First-principles data

Ge2SiN4 (space group Cc, monoclinic) was studied in DFT (PBEsol), where its a-axis lattice constant equals 6.728 angstrom, its unit-cell parameter b equals 9.448 angstrom and its c equals 5.787 angstrom.

A La dopant on a Mg site (site 1 of 3) in ordered Mg0.375Zn0.625O (space group P3m1, trigonal) (1 in 9) was studied in DFT (PBEsol), where its a-axis lattice constant equals 3.312 angstrom, its c equals 20.57 angstrom, its average of the 4 shortest interatomic distances from the doping site equals 2.283 angstrom and its volume change per atom equals 2.992 %.

cobalt distannide (space group I4/mcm, tetragonal) was studied in DFT (PBE), where its a-axis lattice constant equals 6.377 angstrom and its c equals 5.485 angstrom. In experiments on it, a = 6.361, c = 5.45 Å (tetragonal).

ordered SrHf0.5Zr0.5O3 (space group C2/m, monoclinic) was studied in DFT (PBEsol), where its a-axis lattice constant equals 9.971 angstrom, its unit-cell parameter b equals 5.779 angstrom and its c equals 5.800 angstrom.

A sheet of NbS2 was studied in DFT (PBEsol), where its a-axis lattice constant equals 3.301 angstrom and its geometric thickness (center to center of the outermost atoms) equals 3.116 angstrom.

HfSiC2 (space group Cm, monoclinic) (under -1.5% of biaxial strain in the (11-20) plane (on the ordered crystal's own axes)) was studied in DFT (PBE), where its a-axis lattice constant equals 5.685 angstrom, its unit-cell parameter b equals 3.370 angstrom and its c equals 10.87 angstrom.

MgIn5 (space group P-62m, hexagonal) was studied in DFT (PBE), where its a-axis lattice constant equals 5.828 angstrom, its c equals 5.401 angstrom, its density equals 6.254 g/cm3, its average nearest-neighbor distance equals 3.319 angstrom and its minimum interatomic distance equals 3.311 angstrom.

Within r2SCAN meta-GGA, LaScSi2O7 (space group C2, monoclinic) is found to have an a-axis lattice constant of 6.942 angstrom, a unit-cell parameter b of 8.808 angstrom and a c of 4.676 angstrom.

Sc2InN3 (space group P-3m1) was studied in DFT (PBEsol), where its a-axis lattice constant equals 3.218 angstrom and its c equals 7.769 angstrom.

WTiC2 (space group R-3m, rhombohedral) was studied in DFT (PBE), where its a-axis lattice constant equals 3.069 angstrom, its c equals 15.12 angstrom, its density equals 10.32 g/cm3, its average nearest-neighbor distance equals 2.172 angstrom and its minimum interatomic distance equals 2.170 angstrom.

A15 Nb3Ga was studied in DFT (PBE), where its a-axis lattice constant equals 5.175 angstrom. Measurements on it find a = 5.181 Å (Cr3Ga type).

Within DFT (PBE), Mg substituting for Al in Ga3AlN4 (space group Pmc21) (1 in 4) is found to have an a-axis lattice constant of 3.209 angstrom, a unit-cell parameter b of 11.13 angstrom, a c of 5.212 angstrom, an average of the 4 shortest interatomic distances from the doping site of 2.048 angstrom and a volume change per atom of 1.400 %.

Within DFT (PBEsol), Ga3Al4P7 (space group R3m, rhombohedral) is found to have an a-axis lattice constant of 3.861 angstrom and a c of 66.12 angstrom.

InGa5As6 (space group P3m1, trigonal) was studied in r2SCAN meta-GGA, where its a-axis lattice constant equals 8.088 angstrom and its c equals 20.06 angstrom.

GeSi3C3Sn (space group Cm, monoclinic) was studied in DFT (PBE), where its a-axis lattice constant equals 11.12 angstrom, its unit-cell parameter b equals 3.343 angstrom, its c equals 6.119 angstrom and its angle between the a and c axes of the conventional cell equals 99.22 degrees.

ordered Ga0.5Al0.5As0.5Sb0.5 (space group R3m, rhombohedral) was studied in DFT (PBE), where its a-axis lattice constant equals 4.246 angstrom, its c equals 20.76 angstrom, its density equals 4.507 g/cm3, its average nearest-neighbor distance equals 2.544 angstrom and its minimum interatomic distance equals 2.484 angstrom.

Within PBE+D3(BJ), TiSnS4 (space group P3m1, trigonal) is found to have an a-axis lattice constant of 3.534 angstrom and a c of 11.46 angstrom.

Within DFT (PBEsol), marcasite-type RuP2 (space group Pnnm) is found to have an a-axis lattice constant of 5.102 angstrom, a unit-cell parameter b of 5.869 angstrom, a c of 2.862 angstrom, a density of 6.318 g/cm3, an average nearest-neighbor distance of 2.270 angstrom and a minimum interatomic distance of 2.238 angstrom. Measurements on it find a = 5.117, b = 5.891, c = 2.871 Å (diffraction, on the paper's own axes) and a density of 6.256 g/cm³ (loellingite, 298 K).

P substituting for S (site 1 of 5) in Sn3S5Se (space group P3m1) (1 in 20) was studied in PBE+D3(BJ), where its a-axis lattice constant equals 3.720 angstrom, its c equals 17.16 angstrom, its average of the 3 shortest interatomic distances from the doping site equals 2.582 angstrom and its volume change per atom equals -1.348 %.

tetragonal PbTiO3 (space group P4mm) was studied in DFT (PBEsol), where its a-axis lattice constant equals 3.876 angstrom and its c equals 4.186 angstrom. As measured, PbTiO3 (P4mm) has a = 3.902, c = 4.143 Å (tetragonal perovskite).

A Zn dopant on an Al site (site 2 of 2) in ordered In0.6Al0.4P0.2As0.8 (space group Cm, monoclinic) (1 in 6) was studied in DFT (PBEsol), where its a-axis lattice constant equals 7.199 angstrom, its unit-cell parameter b equals 4.161 angstrom, its c equals 17.10 angstrom, its average of the 4 shortest interatomic distances from the doping site equals 2.475 angstrom and its volume change per atom equals -0.397 %.

A Se dopant on a Sb site in InAl2As2Sb (space group P3m1, trigonal) (25% Se) was studied in r2SCAN meta-GGA, where its a-axis lattice constant equals 4.195 angstrom, its c equals 10.37 angstrom, its average of the 4 shortest interatomic distances from the doping site equals 2.675 angstrom and its volume change per atom equals -1.248 %.

Within r2SCAN meta-GGA, thortveitite-type Mg2As2O7 (space group C2/m) is found to have an a-axis lattice constant of 6.530 angstrom, a unit-cell parameter b of 8.537 angstrom, a c of 4.783 angstrom, a density of 3.971 g/cm3, an average nearest-neighbor distance of 1.752 angstrom and an angle between the a and c axes of the conventional cell of 103.2 degrees. In experiments on it, a = 6.567, b = 8.524, c = 4.739 Å (X-ray diffraction, on the paper's own axes) and the density is 4.004 g/cm³ (thortveitite type, X-ray density).

Within DFT (PBE), Bi substituting for Ge in Sn2GeSTe2 (space group P3m1) (1 in 4) is found to have an a-axis lattice constant of 4.317 angstrom, a c of 11.05 angstrom, an average of the 6 shortest interatomic distances from the doping site of 3.064 angstrom and a volume change per atom of 2.401 %.

indium (space group I-43m, cubic) was studied in DFT (PBE), where its a-axis lattice constant equals 11.74 angstrom.

Within DFT (PBEsol), Zn substituting for In in ScInGa2O6 (space group R3) (1 in 4) is found to have an a-axis lattice constant of 5.170 angstrom, a c of 14.02 angstrom, an average of the 6 shortest interatomic distances from the doping site of 2.163 angstrom and a volume change per atom of -0.952 %.

A Ga dopant on an Al site in Sc2LaAlO6 (space group R3, rhombohedral) (1 in 4) was studied in DFT (PBE), where its a-axis lattice constant equals 5.442 angstrom, its c equals 14.46 angstrom, its average of the 6 shortest interatomic distances from the doping site equals 2.071 angstrom and its volume change per atom equals 0.711 %.

Within r2SCAN meta-GGA, anti-bixbyite beryllium phosphide is found to have an a-axis lattice constant of 10.20 angstrom. Experiment gives it a = 10.15 Å (α).

Within DFT (PBE), rock-salt ScN (space group Fm-3m) is found to have an a-axis lattice constant of 4.506 angstrom, a density of 4.280 g/cm3, an average nearest-neighbor distance of 2.253 angstrom and an average distance from Sc to its 6 nearest neighbors of 2.253 angstrom. Experiment gives ScN (Fm-3m) a = 4.509 Å (diffraction) and a density of 4.34 g/cm³ (NaCl type, 298 K).

A S dopant on an As site in B3PAs2 (space group Imm2, orthorhombic) (1 in 10) was studied in r2SCAN meta-GGA, where its a-axis lattice constant equals 3.303 angstrom, its unit-cell parameter b equals 9.968 angstrom, its c equals 4.678 angstrom, its average of the 4 shortest interatomic distances from the doping site equals 2.017 angstrom and its volume change per atom equals -1.121 %.

Within DFT (PBEsol), GeSiN2O (space group P2_1, monoclinic) is found to have an a-axis lattice constant of 5.390 angstrom, a unit-cell parameter b of 5.001 angstrom, a c of 5.405 angstrom, a density of 3.693 g/cm3, an average nearest-neighbor distance of 1.707 angstrom and an angle between the a and c axes of the conventional cell of 116.7 degrees.

ordered Mg0.5Zn0.5GeO3 (space group R3, rhombohedral) was studied in DFT (PBE), where its a-axis lattice constant equals 5.025 angstrom, its c equals 14.02 angstrom, its density equals 5.378 g/cm3, its average nearest-neighbor distance equals 1.927 angstrom and its average distance from Ge to its 6 nearest neighbors equals 1.933 angstrom.